Simulation summary

## ordered ZnSn₀.₅Si₀.₅P₂ (I4̄), Al substituting for Si (Al_Si)
a hydrogen-like model (on r2SCAN's band mass) results
remark: a hydrogen-like estimate
defect acceptor level above the valence band edge: 0.04 eV
deepest defect energy level (above the VBM or below the CBM, whichever is closer): 0.04 eV

## IrNiMg(101) (Imma)
r2SCAN+rVV10 results
WF: 3.35 eV

## platinum diselenide (R3̄m)
HSE06 results
computed bandgap: 0.79 eV
experimental value: PtSe2 (1T, P-3m1): band gap = 0.62 eV (film, bilayer, scanning tunneling spectroscopy)

## monoclinic Al₁₃Co₄ (C2/m), N interstitial defect (Nᵢ)
r²SCAN results
single-atom nitrogen binding energy in the host: 0.51 eV
V(host + one N atom) − V(host): 4.0 Å3
change in total magnetization of the cell upon insertion of one N atom: 0.00 μB

## Pt₁₅B₁₆As (Cm)
r²SCAN results
net magnetic moment μ: 0.00 μB/atom

## perovskite strontium ferrate(IV)
r2SCAN+U results
computed bandgap: 0.00 eV
experimental value: SrFeO3 (Pm-3m): band gap = 0.0 eV (film, ellipsometry)

## Cu2CdGeTe4 (I-4)
r2SCAN+rVV10 results
heat of formation: -0.19 eV atom⁻¹

## ReSr₂N₃(100) (Cmce)
r²SCAN results
WF: 2.52 eV

## BiAlTeCl4 (I-4)
HSE06 results
computed lowest direct bandgap: 2.87 eV

## SnAg₁₆Ca₇Te₁₆ (P3̄m1)
HSEsol results
D_calc: 6.50 g/cc
formation energy with respect to competing phases: 1 meV/atom

## UAgBr₆ (C2)
HSE06 results
computed bandgap: 2.31 eV

## Zn3BeTe4 (I-42m)
r2SCAN+rVV10 results
computed lowest direct bandgap: 2.35 eV

## In₂CdSe₂S₂ (F4̄3m)
r²SCAN results
shear modulus: 21 GPa
Young modulus: 57 GPa

## ZnAg₃Mg₂ (Cmmm), spin-restricted
r²SCAN results
computed bandgap: 0.00 eV

## Sr₆Si₂O (P2₁/c), H interstitial defect (Hᵢ)
r2SCAN, against HSE06's band edges results
donor level below the CBM: 0.06 eV
deepest defect energy level (above the VBM or below the CBM, whichever is closer): 0.06 eV
defect acceptor level above the valence band edge: 0.52 eV
defect formation energy of interstitial hydrogen in the +1 charge state for EF at the top of the valence band: -0.65 eV

## In₈CdCu₇Te₁₆(112) (I4̄)
r²SCAN results
γ_surf: 0.37 J/m²

## BaPd2Sb (Pnma), (101) surface
r²SCAN results
H adsorption energy (r2SCAN): -0.75 eV
ΔE_CO* (r2SCAN): -1.833 eV
difference in adsorption energy (H minus CO) at the r2SCAN level: 1.09 eV

## ordered CdTe₀.₂Se₀.₈ (P3m1), Ca interstitial defect (Caᵢ)
the study of a defect (r2SCAN+rVV10, against HSE06's band edges) results
defect formation energy E_f (EF at midgap, most favorable chemical potentials): 1.11 eV
interstitial formation energy at mid-gap (elemental reference): -2.11 eV

## ordered Ge₀.₅Si₀.₅O₂ (I4̄)
HSE06 results
computed lowest direct bandgap: 6.83 eV
computed band gap including spin-orbit coupling: 6.78 eV
D_calc: 2.90 g/cc
formation energy with respect to competing phases: 15 meV/atom

## DyNd(0001) (R3m)
r²SCAN results
remark: on the first side of (0001), next to Nd
r2SCAN energy of H₂ fragments coadsorbed on neighboring sites: -1.65 eV

## TiZrN (Pmmn)
revTPSS results
heat of formation: -1.29 eV atom⁻¹

## SnMgAsP (Cc)
r²SCAN results
atomic volume: 26.3 A^3/atom

## Ti₆Bi₇PrO₂₄ (P1)
HSE06 results
remark: 4f levels left out
computed lowest direct bandgap: 4.09 eV
computed band gap including spin-orbit coupling: 3.72 eV

## Ti₃Pr₂O₈Br₂ (Pbcn)
r²SCAN results
heat of formation: -3.24 eV atom⁻¹